At the DFT (PBEsol) level, In3Al2GaP3As3 (Cm) (-1% uniaxial strain along [001]) shows a m_h* (harmonic average over directions) of 0.167 mₑ, a strain energy per atom of 0.744 meV/atom and a σ (uniaxial, tension positive) of -0.955 GPa.
According to DFT (PBEsol), a 2D sheet of SnSe has a calculated bandgap energy of 0.57 eV.
According to PW91, Ca2AgInO4 (P4/mmm) has a mean atomic volume of 17.3 Å^3/atom.
According to GFN1-xTB (tight binding), Ti2V2CN (C2/m) ((001) biaxial strain, ε = +0.5%) has a strain energy per atom of 0.679 meV/atom and an average in-plane normal stress (+ tensile, − compressive) of 1.460 GPa.
Experiment gives WS2 (P63/mmc) a highest zone-centre phonon of 438 cm⁻¹ (at 300 K, by infrared reflectance, on a pressed pellet). According to PBE+D3(BJ), WS2 (P63/mmc) (+4.5% biaxial strain in the (0001) plane, other dimensions held) (remark: without LO-TO splitting) has a maximum zone-center phonon frequency (no LO-TO splitting) of 413 1/cm.
At the SCAN level, CoPd3Ge2Si2 (Pm) (remark: doubtful: it includes the strain energy of another functional's geometry) shows a ΔH_f of -0.49 eV per atom.
According to HSE06@PBE, Mg2ZnCl6 (C2/m) has a calculated bandgap energy of 6.04 eV.
According to PBE+D3(BJ), MoAsI (Pnma) (at p = 4 GPa) has a longest Mo–neighbour distance in the first coordination sphere of 2.897 angstrom and a volume strain ε_V of -5.816 %.
When Rh2P (Fm-3m) is measured, the volume is 13.85 Å³/atom (diffraction). According to DFT (PBEsol), antifluorite Rh2P has a mean atomic volume of 13.7 Å^3/atom.
At the DFT-LDA level, ordered PtGe0.4Si0.6 (C2/m) shows a calculated bandgap energy of 0.00 eV.
At the WC level, WMoGeSi3 (Amm2) (+3% uniaxial strain along [100]) (remark: doubtful) shows a density of states within about 0.2 eV of the Fermi energy of 0.111 states/eV per atom.
At the DFT (PBE) level, HfZrRe2Si2 (Amm2) (-0.75% uniaxial strain along [100]) shows a mean atomic volume of 16.0 Å^3/atom.